Calculated properties

Task: estimate the DFT (r2SCAN) result for ErBi2O4I (P4/mmm).
Answer: K/μ 1.74, longitudinal speed of sound 3.87 km s⁻¹, speed of sound (transverse waves) 2.21 km s⁻¹, Debye sound velocity vD 2.45 km s⁻¹, Debye characteristic temperature 277 K and κ_min 0.66 W/m·K

Q: What does DFT (r2SCAN) give for YCu2Al5 (Immm) (remark: metallic, and in good metals electrons carry most of the heat)?
A: The K/μ is 1.52, the longitudinal speed of sound is 6.61 km s⁻¹, the speed of sound (transverse waves) is 3.91 km s⁻¹, the Debye sound velocity vD is 4.33 km s⁻¹, the Debye characteristic temperature is 505 K and the κ_min is 1.2 W/m·K.

Task: estimate the DFT (r2SCAN) result for Ti4Ru3Pt (Pmmm) (remark: metallic, and in good metals electrons carry most of the heat).
Answer: K/μ 2.77, longitudinal speed of sound 5.81 km s⁻¹, speed of sound (transverse waves) 2.87 km s⁻¹, Debye sound velocity vD 3.22 km s⁻¹, Debye characteristic temperature 392 K and κ_min 1.1 W/m·K

Task: estimate the DFT (r2SCAN) result for YbCoGe2 (Cmcm) (remark: metallic, and in good metals electrons carry most of the heat).
Answer: K/μ 3.00, longitudinal speed of sound 4.03 km s⁻¹, speed of sound (transverse waves) 1.93 km s⁻¹, Debye sound velocity vD 2.17 km s⁻¹, Debye characteristic temperature 249 K and κ_min 0.65 W/m·K

Task: estimate the r2SCAN+U result for rutile MnF2 (P42/mnm).
Answer: K/μ 3.18, longitudinal speed of sound 5.85 km s⁻¹, speed of sound (transverse waves) 2.75 km s⁻¹, Debye sound velocity vD 3.10 km s⁻¹, Debye characteristic temperature 390 K and κ_min 1.1 W/m·K
Measurements on MnF2 (P42/mnm) find a longitudinal speed of sound of 5.71 km/s (rutile, polycrystal), a transverse speed of sound of 2.802 km/s (rutile, 298 K, isotropic Hill average from single-crystal elastic constants, ultrasonic pulse) and a Debye temperature of 393 K (from elastic constants).

Q: What does DFT (r2SCAN) give for Sr2PbO4 (strontium orthoplumbate) (Pbam)?
A: The K/μ is 2.10, the longitudinal speed of sound is 5.02 km s⁻¹, the speed of sound (transverse waves) is 2.71 km s⁻¹, the Debye sound velocity vD is 3.02 km s⁻¹, the Debye characteristic temperature is 359 K and the κ_min is 0.93 W/m·K.

Q: What does DFT (r2SCAN) give for VFePd6 (P4/mmm) (remark: metallic, and in good metals electrons carry most of the heat)?
A: The K/μ is 2.39, the longitudinal speed of sound is 5.21 km s⁻¹, the speed of sound (transverse waves) is 2.70 km s⁻¹, the Debye sound velocity vD is 3.02 km s⁻¹, the Debye characteristic temperature is 369 K and the κ_min is 1.0 W/m·K.

Q: What does DFT (r2SCAN) give for K2B4O7 (dipotassium tetraborate) (P-1)?
A: The K/μ is 1.92, the longitudinal speed of sound is 5.68 km s⁻¹, the speed of sound (transverse waves) is 3.15 km s⁻¹, the Debye sound velocity vD is 3.51 km s⁻¹, the Debye characteristic temperature is 457 K and the κ_min is 1.3 W/m·K.

Q: What does r2SCAN+U give for ZnNiP2O7 (P-1)?
A: The K/μ is 1.52, the longitudinal speed of sound is 6.31 km s⁻¹, the speed of sound (transverse waves) is 3.74 km s⁻¹, the Debye sound velocity vD is 4.14 km s⁻¹, the Debye characteristic temperature is 561 K and the κ_min is 1.6 W/m·K.

Q: What does DFT (r2SCAN) give for RbZn2(HPO4)(PO4) (P-1)?
A: The K/μ is 2.64, the longitudinal speed of sound is 4.45 km s⁻¹, the speed of sound (transverse waves) is 2.23 km s⁻¹, the Debye sound velocity vD is 2.50 km s⁻¹, the Debye characteristic temperature is 303 K and the κ_min is 0.82 W/m·K.

Task: estimate the r2SCAN+rVV10 result for As2P (C2/m).
Answer: K/μ 1.49, longitudinal speed of sound 3.36 km s⁻¹, speed of sound (transverse waves) 2.00 km s⁻¹, Debye sound velocity vD 2.22 km s⁻¹, Debye characteristic temperature 224 K and κ_min 0.47 W/m·K

Task: estimate the DFT (r2SCAN) result for ScHfNi2 (Amm2) (remark: metallic, and in good metals electrons carry most of the heat).
Answer: K/μ 3.35, longitudinal speed of sound 4.55 km s⁻¹, speed of sound (transverse waves) 2.10 km s⁻¹, Debye sound velocity vD 2.37 km s⁻¹, Debye characteristic temperature 279 K and κ_min 0.76 W/m·K

Task: estimate the r2SCAN+rVV10 result for Ag2MgSnTe4 (I-42m).
Answer: K/μ 3.52, longitudinal speed of sound 3.29 km s⁻¹, speed of sound (transverse waves) 1.49 km s⁻¹, Debye sound velocity vD 1.68 km s⁻¹, Debye characteristic temperature 156 K and κ_min 0.34 W/m·K

Q: What does DFT (r2SCAN) give for Nb5Pd4Au (P4/mmm) (remark: metallic, and in good metals electrons carry most of the heat)?
A: The K/μ is 2.67, the longitudinal speed of sound is 5.24 km s⁻¹, the speed of sound (transverse waves) is 2.62 km s⁻¹, the Debye sound velocity vD is 2.94 km s⁻¹, the Debye characteristic temperature is 345 K and the κ_min is 0.91 W/m·K.

Task: estimate the DFT (r2SCAN) result for CoRhIr4 (Pmmn) (remark: metallic, and in good metals electrons carry most of the heat).
Answer: K/μ 1.68, longitudinal speed of sound 5.56 km s⁻¹, speed of sound (transverse waves) 3.20 km s⁻¹, Debye sound velocity vD 3.56 km s⁻¹, Debye characteristic temperature 443 K and κ_min 1.2 W/m·K

Task: estimate the DFT (r2SCAN) result for Mg2Ir2Ge (Immm) (remark: metallic, and in good metals electrons carry most of the heat).
Answer: K/μ 2.33, longitudinal speed of sound 4.58 km s⁻¹, speed of sound (transverse waves) 2.39 km s⁻¹, Debye sound velocity vD 2.68 km s⁻¹, Debye characteristic temperature 310 K and κ_min 0.79 W/m·K

Task: estimate the DFT (r2SCAN) result for Hf3Pd12In (P4/mmm) (remark: metallic, and in good metals electrons carry most of the heat).
Answer: K/μ 2.18, longitudinal speed of sound 4.84 km s⁻¹, speed of sound (transverse waves) 2.58 km s⁻¹, Debye sound velocity vD 2.89 km s⁻¹, Debye characteristic temperature 342 K and κ_min 0.88 W/m·K

Q: What does DFT (r2SCAN) give for GaIrS (Pmn21)?
A: The K/μ is 1.59, the longitudinal speed of sound is 5.12 km s⁻¹, the speed of sound (transverse waves) is 3.00 km s⁻¹, the Debye sound velocity vD is 3.33 km s⁻¹, the Debye characteristic temperature is 391 K and the κ_min is 0.96 W/m·K.

Task: estimate the r2SCAN+rVV10 result for C9H6FNO3S (P-1).
Answer: K/μ 2.41, longitudinal speed of sound 3.51 km s⁻¹, speed of sound (transverse waves) 1.81 km s⁻¹, Debye sound velocity vD 2.03 km s⁻¹, Debye characteristic temperature 278 K and κ_min 0.84 W/m·K

Task: estimate the r2SCAN+rVV10 result for Zr(HPO3)2 (zirconium phosphite) (P-3).
Answer: K/μ 1.12, longitudinal speed of sound 4.50 km s⁻¹, speed of sound (transverse waves) 2.88 km s⁻¹, Debye sound velocity vD 3.16 km s⁻¹, Debye characteristic temperature 408 K and κ_min 1.1 W/m·K

Q: What does DFT (r2SCAN) give for Ba2Ru2Si2C (C2/m) (remark: metallic, and in good metals electrons carry most of the heat)?
A: The K/μ is 1.78, the longitudinal speed of sound is 4.41 km s⁻¹, the speed of sound (transverse waves) is 2.50 km s⁻¹, the Debye sound velocity vD is 2.78 km s⁻¹, the Debye characteristic temperature is 293 K and the κ_min is 0.66 W/m·K.

Q: What does r2SCAN+rVV10 give for MnTaSe4 (C2/m) (remark: metallic, and in good metals electrons carry most of the heat)?
A: The K/μ is 1.64, the longitudinal speed of sound is 3.07 km s⁻¹, the speed of sound (transverse waves) is 1.78 km s⁻¹, the Debye sound velocity vD is 1.98 km s⁻¹, the Debye characteristic temperature is 209 K and the κ_min is 0.46 W/m·K.

Task: estimate the DFT (r2SCAN) result for ZnSeO4 (Pnma).
Answer: K/μ 2.04, longitudinal speed of sound 4.98 km s⁻¹, speed of sound (transverse waves) 2.71 km s⁻¹, Debye sound velocity vD 3.03 km s⁻¹, Debye characteristic temperature 389 K and κ_min 1.1 W/m·K

Task: estimate the r2SCAN+U result for TaV2O6 (P1).
Answer: K/μ 2.08, longitudinal speed of sound 6.49 km s⁻¹, speed of sound (transverse waves) 3.51 km s⁻¹, Debye sound velocity vD 3.92 km s⁻¹, Debye characteristic temperature 518 K and κ_min 1.5 W/m·K